DFT results

Compound; Symmetry; Case; Functional; Remark; Result; experiment
ordered Cd0.5Zn0.5Te; P-4m2; -; GW (G0W0 from PBE); -; calculated minimum direct band gap 1.694 eV; -
GeSiO4; P21/c; +1% uniaxial strain along [010]; PW91; doubtful: the differences between the cells may be largely numerical noise or rounding; hole effective mass (harmonic mean over directions) 1.312 mₑ; -
lead zirconium niobium oxide Pb2ZrNbO6; R3m; -; PBE; -; mean density of states in a window of roughly ±0.2 eV centred on EF 0.397 states/eV per atom; -
zinc-blende Si0.5Ge0.5; -; +2.25% shear strain between [110] and [001]; PBEsol; without LO-TO splitting; ω_max(Γ) 410 cm⁻¹; Si0.5Ge0.5 (diamond-type random alloy, Fd-3m): highest zone-centre phonon 490 cm⁻¹ (film, 300 K, Raman scattering)